Computed values

We ran GGA-PBE on Pb3SnO [#221] (remark: doubtful) and found that its density of states within about 0.2 eV of the Fermi level is 0.220 states/eV per atom. When ZrSeTe [#160] is calculated with r²SCAN (remark: doubtful: it includes the strain energy of another functional's geometry), the formation energy is -1.16 eV/atom. We ran r²SCAN on Lu2ScInN4 [I-4m2] and found that its hole mass (harmonic mean over directions) is 0.383 m_e. When a sheet of VReS2Se2 (on the lattice of MoReS2Se2) is calculated with LDA (remark: doubtful), the electron affinity is 4.66 eV. We ran r²SCAN on Ni [I4/mmm] (at 4 GPa) and found that its magnetic moment is 0.63 μB/atom. Experimentally, Ni (fcc, Fm-3m) at ambient pressure has a saturation moment per atom of 0.615 μB (0 K). When PbZrO3 [#38] ((100) plane strained biaxially by -1.5%) is calculated with GGA-PBEsol, the lattice constant a is 4.159 Å, the lattice constant b is 5.773 Å, the lattice constant c is 5.907 Å, the density is 8.113 g/cm³, the mean distance to the nearest neighbour is 2.091 Å and the shortest distance from Pb to its first shell of neighbours is 2.357 Å. When PbZrO3 (Amm2) is measured, a = 4.134, b = 5.89, c = 5.897 Å (diffraction, on the paper's own axes). When unstrained PbZrO3 (Pbam) is measured, the density is 8.3 g/cm³. When In3GaP4 [Amm2] (+1.5% biaxial strain in the (001) plane, other dimensions held) is calculated with LDA, the theoretical band gap is 0.36 eV. As measured, In0.75Ga0.25P (P63mc) has a band gap of 1.6 eV (nanostructure, 10 K, photoluminescence assigned to band-to-band emission). We ran vdW-DF-C09 on MgZnSSe [P3m1] (+1.6% uniaxial strain along [0001], other dimensions held) and found that its energy relative to the unstrained cell is 2.047 meV/atom and its uniaxial stress, positive in tension is 1.778 GPa. We ran LDA on ordered ZnSe0.5Te0.5 [#156] and found that its volume is 24.1 Å³/atom. When a 2D sheet of TaS2 is calculated with WC, the density of states within about 0.2 eV of the Fermi level is 0.518 states/eV per atom. When BaPbZr2O6 [#107] ((001) plane strained biaxially by +0.8%) is calculated with PET-OMAD-S (machine-learned potential), the volume is 14.7 Å³/atom. When PtCoGeSi [#11] is calculated with r²SCAN, the density of states within about 0.2 eV of the Fermi level is 0.178 states/eV per atom.